Computed values

Measurements on GaCl3 (C2/m) find a volume of 29.31 Å³/atom (diffraction). HSE06+D3 predicts that GaCl3 (P-1) has an atomic volume of 30.9 Å³ per atom.
DFT-PBEsol gives Al3RhMg2 (R-3m) (P = 10 GPa) an atomic volume of 15.2 Å³ per atom.
DFT (r2SCAN) predicts that MoCo5 (Cmmm) (+1.5% biaxial strain in the (100) plane) has an atomic volume of 11.5 Å³ per atom.
PET-OMat-S (machine-learned potential) gives HfZnS3 (R-3) (P = 6 GPa) an atomic volume of 18.9 Å³ per atom.